Hf2MnIr (Fm-3m, #225) / DFT-r2SCAN / atomic volume: 16 Å3/atom
Ag2ZnSiS2Se2 (C2, #5) / DFT-HSE06 / atomic volume: 23 Å3/atom
Ti2Au (I4/mmm) / DFT (LDA) / atomic volume: 16 Å3/atom
Ba4PtPd (C2/m, #12) / HISS / atomic volume: 47 Å3/atom
Ga2BNP2 (Cm) / optPBE-vdW / atomic volume: 15 Å3/atom
CsRbCa2Bi2 (P4mm, #99) / DFT-HSE06 / atomic volume: 45 Å3/atom
delafossite LuAgO2 / r2SCAN+rVV10 / atomic volume: 15 Å3/atom
Zr2AlN (R-3m) / DFT (LDA) / atomic volume: 16 Å3/atom
KNaCdSnS4 (I-4, #82) / DFT-PBEsol / atomic volume: 26 Å3/atom
CsCo2P2 (I4/mmm, #139), +1.6% axial strain in the [001] direction / PET-OMat-S (machine-learned potential) / atomic volume: 20 Å3/atom
Au3Pd (Fmmm, #69) / DFT-HSE06 / atomic volume: 17 Å3/atom
FrK3Br4 (Cmmm, #65) / PET-MAD-S 1.6 (machine-learned potential) / atomic volume: 41 Å3/atom
SrZn (Cmcm, #63) / AM05 / atomic volume: 31 Å3/atom
In2Si2S3O3 (P1), +2% uniaxial strain along [001] / DFT-HSE06 / atomic volume: 17 Å3/atom
MoCuAl4 (P4/mmm, #123) / DFT-PBEsol / atomic volume: 17 Å3/atom
AgAlTe2 (Pmn21, #31), biaxial ε∥ = -0.8%, (100) plane / DFT-r2SCAN / atomic volume: 31 Å3/atom [measured: unstrained AgAlTe2 (I-42d): volume = 29.31 Å³/atom (diffraction)]
MgZrGa6 (P4/mmm) / DFT-PBEsol / atomic volume: 17 Å3/atom
Cr6S (P-31m, #162) / r2SCAN+rVV10 / atomic volume: 12 Å3/atom
ordered Cd0.5Zn0.5Te (R3m, #160) / MS1 / atomic volume: 32 Å3/atom
Cu3Sn (Immm, #71) / SG4 / atomic volume: 14 Å3/atom [measured: Cu3Sn (Cmcm): volume = 14.28 Å³/atom (293 K, diffraction)]
alpha-quartz GeO2 (P3121, #152), biaxial ε∥ = +3%, (0001) plane / SG4 / atomic volume: 14 Å3/atom [measured: unstrained GeO2 (P3221): volume = 13.53 Å³/atom (diffraction)]
Ca2HgP2 (I4/mmm, #139) / DFT-PBEsol / atomic volume: 26 Å3/atom
HfTa3Ti6Ir2 (R3m) / vdW-DF3-opt2 / atomic volume: 17 Å3/atom
MgZrRhIn (F-43m, #216) / rSCAN / atomic volume: 19 Å3/atom